| Compound | Symmetry | Case | Method | Remark | Result | lab value |
|---|---|---|---|---|---|---|
| NbMoSe4 | P-6m2 | -3.6% biaxial strain in the (0001) plane | rev-vdW-DF2 | - | strain normal to the (0001) plane 1.621 % | - |
| NbRuO4 | Cmmm, no. 65 | - | PBE | - | net moment 0.17 μB/atom | - |
| HgY | Pm-3m, no. 221 | - | LDA | - | elastic constant C44 39.79 GPa; Poisson's ratio (Hill average) 0.350; longitudinal speed of sound in a polycrystal 3.464 km/s; transverse speed of sound in a polycrystal 1.665 km/s; elastic Debye temperature 194.2 K | - |
| AlSrSiH | P3m1, no. 156 | in the unit cell of SrAlGeH | WC | - | calculated band gap 0.56 eV | unstrained AlSrSiH (P3m1): optical gap 0.63 eV (at an unstated temperature, by optical absorption) |
| ordered Sn0.125Si0.375Ge0.5 | P3m1, no. 156 | - | optB88-vdW | - | density of states within about 0.2 eV of the Fermi level 0.095 states/eV per atom | - |
| Nb2BiTaLi4O12 | R3, no. 146 | -3% uniaxial deformation along [0001] | PBE0@PBE | - | calculated band gap 4.50 eV | - |
| O3-CoNaO2 | R-3m, no. 166 | - | PBE | - | density 4.903 g/cm³; mean distance to the nearest neighbour 2.050 Å; lattice constant a 2.927 Å; lattice constant c 15.60 Å; mean distance from the Co site to its 6 nearest neighbours 1.952 Å | a = 2.886, c = 15.587 Å (O3-type layered, 300 K, hexagonal setting, synchrotron powder XRD) |
| TiTaO4 | Pmn21 | - | PBEsol | - | density of states within about 0.4 eV of the Fermi level 0.473 states/eV per atom; spin polarisation near the Fermi level 33.28 %; largest spin moment on one atom 0.349 μB | - |
| CaLiSb | P4/nmm, no. 129 | - | WC | - | elastic constant C13 25.40 GPa; elastic constant C33 51.82 GPa; elastic constant C44 31.34 GPa; Poisson's ratio (Hill average) 0.204; longitudinal speed of sound in a polycrystal 4.509 km/s; transverse speed of sound in a polycrystal 2.749 km/s | - |
| ZnSnCl6 | R-3 | - | PBEsol+D3 | doubtful | hole mass (harmonic mean over directions) 0.959 m_e | - |
| ordered AlP0.5As0.5 | R3m, no. 160 | +2% (0001) biaxial strain | GW (G0W0@PBE) | - | calculated band gap 2.03 eV | - |
| GeBi2S2Te2 | Imm2, no. 44 | at 1.5 GPa | PBE | - | lattice constant a 5.722 Å; lattice constant b 6.097 Å; lattice constant c 11.88 Å; density 6.491 g/cm³; mean distance to the nearest neighbour 2.677 Å; shortest distance from S to its first shell of neighbours 2.312 Å | - |
| ordered Sn1.5Ge1.5N4 | R3, no. 146 | -2.4% biaxial (0001) strain at constant perpendicular cell length | HSE06@PBE | - | calculated band gap 2.21 eV | - |
| Al2GaN3 | Cm, no. 8 | +1.5% (010) biaxial strain | PET-OMAD-S (machine-learned potential) | - | volume 11.0 Å³/atom | - |
| Ga4In2Se3S3 | - | sheet, uniaxial strain of +6% parallel to the shortest primitive vector | PBEsol | - | energy relative to the unstrained cell 19.71 meV/atom; uniaxial stress, positive in tension 3.357 N/m | - |
| CsCl-type CsBr | Pm-3m | at 2 GPa | r2SCAN | - | lattice constant a 4.185 Å; density 4.823 g/cm³; mean distance to the nearest neighbour 3.624 Å; shortest distance from Cs to its first shell of neighbours 3.624 Å; longest distance from Cs to its first shell of neighbours 3.624 Å; change in volume -9.451 % | CsBr (CsCl type, Pm-3m) at ambient pressure: a = 4.28 Å; CsBr (Pm-3m) at ambient pressure: density 4.4353 g/cm³ (single crystal, 295 K) |
| TiHf2Se6 | R-3, no. 148 | -1.2% uniaxial deformation along [11-20] | PBE+D3(BJ) | - | mean transverse strain 0.248 % | - |
| GaInO3 | P6_3/mmc, no. 194 | - | PBE | - | density 6.429 g/cm³; mean distance to the nearest neighbour 2.017 Å; lattice constant a 3.369 Å; lattice constant c 12.22 Å; mean distance from the O site to its first shell of neighbours 2.102 Å | a = 3.31, c = 12.039 Å (diffraction) |
| CrPbTlF6 | P-31c, no. 163 | - | r2SCAN | - | largest spin moment on one atom 2.870 μB | - |
| ordered LiTa0.5Nb0.5O3 | R-3, no. 148 | - | PBEsol | - | volume 10.6 Å³/atom | - |
| dhcp Pd | - | +1% (0001) biaxial strain | GFN1-xTB (tight binding) | - | lowest optical phonon at the zone centre (negative if imaginary) 33.44 cm⁻¹ | - |
| Fe2PtPd | Pmmm | on the lattice of Fe2PtNi | PBE | - | density of states within about 0.2 eV of the Fermi level 0.610 states/eV per atom; spin polarisation near the Fermi level -38.10 %; largest spin moment on one atom 2.798 μB | - |
| MoZr2Ti2C5 | R3m, no. 160 | +1.5% (0001) biaxial strain | PBEsol | - | volume 11.2 Å³/atom | - |
| ordered In0.25Ga0.75As | Amm2, no. 38 | +3% (001) biaxial strain | SevenNet-0 (machine-learned potential) | - | energy relative to the unstrained cell 9.682 meV/atom; mean in-plane stress, positive in tension 2.021 GPa | - |
| Al3Cu | C2/m, no. 12 | - | PBEsol | - | volume 14.8 Å³/atom | - |
| SnCuPF | P4/mmm | - | PBE+D3(BJ) | - | volume 17.4 Å³/atom | - |
| AlSc3O6 | Cm, no. 8 | -1.6% uniaxial deformation along [010] | PET-OMAD-S (machine-learned potential) | - | volume 11.0 Å³/atom | - |
| NbScO4 | P-4m2, no. 115 | at 6 GPa | PBE | - | volume 10.5 Å³/atom | - |
| Sc4GeO8 | C2/m, no. 12 | - | LDA | - | calculated smallest direct gap 3.622 eV | - |
| orthorhombic tridymite (SiO2) | C222_1, no. 20 | -1.5% uniaxial deformation along [010] | PBE | - | energy relative to the unstrained cell 0.602 meV/atom; uniaxial stress, positive in tension -0.870 GPa | - |
| GaBaLiF6 | P-31c, no. 163 | +1% uniaxial deformation along [0001] | PBE | - | mean transverse strain -0.327 % | - |
| PbSb2O6 | P-31m, no. 162 | - | r2SCAN | - | lowest optical phonon at the zone centre (negative if imaginary) 73.66 cm⁻¹; mean electronic relative permittivity 4.079; long-wavelength refractive index (mean over directions) 2.020; birefringence (extraordinary less ordinary index) -0.046 | refractive index 2.092 (at 589 nm, in the basal plane, immersion in Cargille liquids) |